First-principles data

GGA-PBEsol gives cubic Ti6ZnGa (#200) an electrical resistivity at 300 K of 33.4 micro-ohm cm.
GGA-PBEsol gives tetragonal Pb2TiNbO6 (#123) an enthalpy of formation of -2.23 eV atom⁻¹.
PET-OMAD-S (machine-learned potential) predicts that triclinic ordered NaIn0.5Al0.5Se0.5S1.5 (#1) has a shear modulus (VRH average) of 8.53 GPa, a Young's modulus E in the Hill approximation of 23.25 GPa, a maximum zone-centre vibrational frequency of the computational cell of 437.5 1/cm, an excess enthalpy over a mechanical mixture of I-4 Na2InAlSe4 and I-4 Na2InAlS4 of 0.578 meV per atom, a ν_H of 0.363 and a longitudinal wave speed c_L in a polycrystal of 3.625 km s⁻¹.
r²SCAN predicts that rhombohedral ordered PbS0.6Se0.4 (#166) (remark: without LO-TO splitting) has an ω_max(Γ) of 230 1/cm.
HSE06+D3 predicts that monoclinic ScCl2Br (#12) has an average volume per atom of 28.6 Å³ per atom.
HSE gives monoclinic Gd3RbK2S6 (#12) a compression modulus of 44 GPa.
vdW-DF2 predicts that triclinic TaN2F4 (#2) (remark: doubtful: the cell's symmetry or starting geometry may have kept it from a lower structure) has a softest optical mode frequency at q = 0 (negative if unstable) of 30.25 1/cm.
r²SCAN predicts that ZnO (I4/m) has an enthalpy of formation of -1.52 eV atom⁻¹. Experiment gives ZnO (zincite, P63mc) a formation enthalpy of -350.46 kJ/mol (298 K).
r²SCAN predicts that trigonal AlB2P2Sb (#156) (keeping the GaB2P2Sb lattice) has an average nearest-neighbor distance of 2.124 Å and a ⟨d_NN⟩ (Al site, 4-fold coordination) of 2.298 Å.
r²SCAN gives rhombohedral Al5N2P3 (#160) a softest optical mode frequency at q = 0 (negative if unstable) of 77.97 1/cm, a lattice thermal conductivity at 300 K, averaged over x, y and z of 9.686 W/(m K), a phonon thermal conductivity κ_ph in the plane normal to c at 300 K of 9.843 W/(m K) and a lattice thermal conductivity (κ_xx + κ_yy + κ_zz)/3 at 300 K with one isotope per element of 9.686 W/(m K).
GGA-PBEsol predicts that orthorhombic Ti3NbCN3 (#25) has an electrical resistivity at 300 K of 20.2 micro-ohm cm.
HISS gives WC-type zirconium monosulfide (biaxial ε_∥ = -2%, (10-10) plane) an average volume per atom of 17.1 Å³ per atom. Experiment gives unstrained ZrS (P4/nmm) a volume of 19.88 Å³/atom (diffraction).
EAM (force field) predicts that cubic PtCu (#221) has an average volume per atom of 12.5 Å³ per atom.
HISS predicts that delafossite copper gallium oxide (#166) (+0.8% uniaxial strain parallel to [0001]) has a computed min. direct gap of 4.652 eV. Experiment gives unstrained CuGaO2 (Pna21) a band gap of 1.47 eV (powder, diffuse reflectance absorption edge).
r²SCAN gives orthorhombic Sc2HfN2 (#71) a softest optical mode frequency at q = 0 (negative if unstable) of 155.6 1/cm.
GGA-PBEsol gives Cd2Sn2AsP3 (C2) a compression modulus of 62 GPa.